monoclinic ZrTi<sub>6</sub>C<sub>2</sub>N<sub>5</sub> (Cm), -2% uniaxial deformation along [010]
functional: PET-OMat-S (machine-learned potential)
atomic volume: 10.1 Å³/atom

triclinic C<sub>4</sub>H<sub>20</sub>Cl<sub>6</sub>Ir<sub>2</sub>O<sub>6</sub> (P-1)
functional: HSE06+D3
atomic volume: 11.1 Å³/atom

YCd2 (Cmcm)
functional: DFT-PBEsol
atomic volume: 23.0 Å³/atom
experimental value: YCd2 (P-3m1): volume 24.09 Å³/atom (diffraction)

Cu2B2SSe3 (P1)
functional: DFT-PBEsol
atomic volume: 15.8 Å³/atom

orthorhombic LaHfAgN (Cmcm)
functional: DFT-r2SCAN
atomic volume: 19.2 Å³/atom

orthorhombic Ba<sub>3</sub>PbO<sub>4</sub> (Amm2)
functional: DFT-HSE06
atomic volume: 20.5 Å³/atom

TiCl2 (Fmm2)
functional: PET-OMAD-S+D3(BJ) (machine-learned potential)
atomic volume: 17.9 Å³/atom

monoclinic Pt<sub>2</sub>AuCu<sub>2</sub>Pd<sub>3</sub> (C2/m), +1.2% uniaxial deformation along [010]
functional: SevenNet-l3i5 (machine-learned potential)
atomic volume: 15.1 Å³/atom

tetragonal Zr<sub>4</sub>N<sub>5</sub> (I4/m)
functional: DFT-PBEsol
atomic volume: 12.8 Å³/atom

In6GaP7 (R3)
functional: SevenNet-l3i5+D3(BJ) (machine-learned potential)
atomic volume: 24.7 Å³/atom

tetragonal Ti<sub>3</sub>MoAl<sub>2</sub> (P4/mmm), pressure: 8 GPa
functional: LAK
atomic volume: 15.7 Å³/atom

Zr3NbGa2C2 (P-3m1), P-3m1 order with 17% unlike pairs
functional: MACE-MPA-0 (machine-learned potential)
atomic volume: 16.4 Å³/atom

eta-AuSn<sub>4</sub> (Ccce)
functional: DFT-r2SCAN
atomic volume: 25.5 Å³/atom
experimental value: AuSn4 (Aea2): volume 24.84 Å³/atom (diffraction)

orthorhombic NaLi<sub>2</sub>AgI<sub>4</sub> (Aem2)
functional: DFT-r2SCAN
atomic volume: 36.1 Å³/atom

tetragonal Pb<sub>3</sub>MgS<sub>4</sub> (P4/mmm), +2% (001) biaxial strain
functional: DFT-HSE06
atomic volume: 25.6 Å³/atom

rhombohedral CsCrTe<sub>2</sub> (R3m), pressure: 0.5 GPa
functional: MACE-MPA-0 (machine-learned potential)
atomic volume: 33.1 Å³/atom